DFT results

compound & space group & case & method & remark & result & experimental value \\
\hline
BaAgNaSe₂ & #67 & - & r2SCAN & - & arithmetic mean of the Voigt and Reuss shear moduli 14.99 GPa; VRH Young's modulus 39.58 GPa; ν_VRH 0.320; speed of sound (longitudinal, polycrystalline) 3.289 km s⁻¹; vt (polycrystal) 1.693 km s⁻¹ & - \\
ZnTiBr₆ & #225 & - & PBEsol+U & - & theoretical band-gap energy 0.78 eV & - \\
La₄SbAs₂Te & #10 & - & HSE06 & - & bulk modulus K 64 GPa & - \\
MgLa2Zn3 & P4/mmm & +4.5% shear strain between [110] and [001] & SevenNet-0 (machine-learned potential) & - & energy difference ΔE with respect to the unstrained lattice 2.254 meV atom⁻¹; τ 0.693 GPa & - \\
Hf₂IrPtCu₂Al₂ & #115 & in the Ti₂IrPtCu₂Al₂ lattice & LAK & - & average DOS within approximately ±0.2 eV of the Fermi level 0.440 states/eV per atom & - \\
Cs₂NaLaF₆ & #87 & in the Rb₂NaLaF₆ lattice & PBEsol & - & effective mass of electrons 0.45 m₀ & - \\
cubic SrMn₇O₁₂ & - & (001) biaxial strain, ε = -3% & SevenNet-0 (machine-learned potential) & - & volume per atom 10.5 Å3/atom & - \\
Ba3Nb2ZrO9 & P-3m1 & - & SevenNet-0 (machine-learned potential) & without LO-TO splitting & maximum zone-center phonon frequency (no LO-TO splitting) 617 cm⁻¹ & - \\
AgSn₂InTe₄ & #74 & 46% unlike-species pairs, Imma ordering & PBEsol & - & ΔEf -0.23 eV atom⁻¹ & - \\
CoPtO₃ & #65 & - & HSE06 & - & magnetization M 0.40 μ_B/atom & - \\
Ge₂Bi₂Te₅ & #1 & 61% unlike-species pairs, P1 ordering & optB88-vdW & doubtful: it includes the strain energy of another functional's geometry & ΔEf -0.12 eV atom⁻¹ & Ge2Bi2Te5 (P-3m1): formation enthalpy -210 kJ/mol (powder, 298 K, EMF of concentration cells) \\
Rb₃AlF₆ & #139 & in the Cs₃AlF₆ lattice & HSE06 & - & effective mass of electrons 0.55 m₀ & - \\
Ag₂CuAl₂ & #139 & in the Ag₂CuIn₂ lattice & PBEsol & - & average DOS within approximately ±0.2 eV of the Fermi level 0.367 states/eV per atom & - \\
FeCoPd₄Ni₅ & #8 & (001) plane strained biaxially by +3%, remaining dimensions unchanged & HSE06 & - & magnetization M 1.01 μ_B/atom & - \\
1T-VS2 & P-3m1 & - & LDA & - & average DOS within approximately ±0.2 eV of the Fermi level 0.735 states/eV per atom; Fermi-surface average of vF 3.116 10⁵ m/s & - \\
MoCo₂PtSi₅ & #8 & - & PBEsol & - & volume per atom 14.0 Å3/atom & - \\